compound  space group  case  functional  result  measured
BaMgTi2O6  R3  -  r²SCAN  theoretical density 4.90 g/cm³; crystal binding energy relative to isolated atoms 6.21 eV atom⁻¹  -
NiSe6I2  P-1  -  r2SCAN+rVV10  electron band mass 0.78 m₀  -
SrHgPb  P63mc  -  LDA  magnetization M 0.00 μB per atom  -
Cs2LiInF6  Fm-3m  -  r²SCAN  theoretical density 5.08 g/cm³; energy above the convex hull of competing phases 24 meV/atom; crystal binding energy relative to isolated atoms 4.06 eV atom⁻¹  -
CsBi2ClF6  Pnnm  -  r2SCAN+rVV10  magnetization M 0.00 μB per atom  -
K2Li2ZrTe4  C2/m  -  r²SCAN  magnetization M 0.00 μB per atom  -
BePdS2  P4_2/mmc  temperature: 300  Boltzmann equation in r2SCAN  isotropic average of the lattice thermal conductivity at room temperature at the r2SCAN level 53.2 W/m·K  -
YPdAl  Pnma  -  r²SCAN  theoretical density 6.21 g/cm³; energy above the convex hull of competing phases -51 meV/atom; crystal binding energy relative to isolated atoms 4.85 eV atom⁻¹; DOS at EF 0.44 per eV per atom  -
Ca5MgSe  R3m  -  r²SCAN  theoretical density 1.97 g/cm³; energy above the convex hull of competing phases 119 meV/atom; crystal binding energy relative to isolated atoms 2.67 eV atom⁻¹; DOS at EF 0.50 per eV per atom  -
YAu2Cd  Fm-3m  -  PBEsol with the coupling to phonons  Sommerfeld coefficient 8.51 mJ/(mol K²)  -
RbP  P2_12_12_1  -  r2SCAN+rVV10  magnetization M 0.00 μB per atom  -
LaSBr  P21/c  -  r2SCAN+D4  formation energy from the elements -2.46 eV atom⁻¹  -
CsTaF6  Pa-3  -  r²SCAN  magnetization M 0.00 μB per atom  -
MgBi  P4/nmm  -  r²SCAN  bandwidth of hyperbolic dispersion 0.00 eV; C* 5; CIELAB lightness 81; a* 1; CIELAB yellow-blue coordinate b* -5; minimum plasma energy over polarizations 5.08 eV  -
SbSeI  C2/m  -  r²SCAN  cell volume per atom 36.3 Å^3/atom  SbSeI (Pnma): volume 31.15 Å³/atom (diffraction)
Zr2ReNi  Fm-3m  -  r²SCAN  calculated energy gap 0.00 eV  -
BN  Imm2  -  r2SCAN+D4  cell volume per atom 10.5 Å^3/atom  BN (F-43m): volume 5.91 Å³/atom (diffraction)
ThNCl  R-3m  -  HSE  formation energy from the elements -2.26 eV atom⁻¹  -
CsNiCl3-type CsCdBr3  -  -  r2SCAN+rVV10  calculated direct band gap 3.53 eV  optical gap 4.1 eV (experimental value quoted from earlier work)
NaAgSe  P4/nmm  -  HSE  calculated direct band gap 0.91 eV; theoretical density 5.27 g/cm³; energy above the convex hull of competing phases 8 meV/atom  -
TiMo  Imma  -  linear response in PBEsol  electron-phonon mass enhancement parameter λ 0.72  -
LiScPd3  Cmmm  -  r²SCAN  magnetization M 0.00 μB per atom  -
Ca2YbTl2H2  I4/mmm  -  r²SCAN  theoretical density 7.31 g/cm³; energy above the convex hull of competing phases 8 meV/atom; crystal binding energy relative to isolated atoms 2.75 eV atom⁻¹; DOS at EF 0.38 per eV per atom  -
Cu2BeZn  Fm-3m  -  r2SCAN, for the best-conducting or the mean polarisation  energy of the lowest-lying plasmon mode for the most conducting or the mean polarization 2.89 eV  -
Cs2AgVS4  Fddd  -  r2SCAN+rVV10  theoretical density 3.79 g/cm³; energy above the convex hull of competing phases -40 meV/atom; crystal binding energy relative to isolated atoms 3.91 eV atom⁻¹  -
BaSrHfZrO6  F-43m  -  HSE  formation energy from the elements -3.41 eV atom⁻¹  -
Fe2AlSi  Fm-3m  -  r²SCAN  bandwidth of hyperbolic dispersion 0.00 eV; C* 6; CIELAB lightness 75; a* -3; CIELAB yellow-blue coordinate b* 5; minimum plasma energy over polarizations 5.32 eV  -
HgWO4  C2/c  -  r2SCAN+D4  frequency of the lowest-lying optical mode 61 cm^-1; ω_max(Γ) with LO–TO splitting 957 cm^-1; total width of the hyperbolic bands 466 cm^-1; lowest polar phonon frequency 61 cm^-1  -
PbAlO(BO3)  Pnma  temperature: 300  Boltzmann equation in r2SCAN  orientation-averaged phonon thermal conductivity at room temperature from r²SCAN Boltzmann transport calculations 4.84 W/m·K; κ_lat along the lowest-conductivity axis (T = 300 K, r²SCAN) 3.98 W/m·K; ratio of the largest to the smallest principal lattice thermal conductivity at room temperature calculated with r2SCAN 1.5; r2SCAN average phonon linewidth-to-frequency ratio at room temperature 1.8 %; ratio of coherence conductivity κc to total lattice thermal conductivity κL at room temperature (BTE with the r2SCAN functional) 10 %  -
Na2TaAsO6  Fm-3m  -  r²SCAN  cell volume per atom 10.8 Å^3/atom  -
W2IrN  P-6m2  -  GGA-PBEsol  room-temperature resistivity 17.7 micro-ohm cm  -
AgGaI4  I-4  -  r2SCAN+rVV10  magnetization M 0.00 μB per atom  -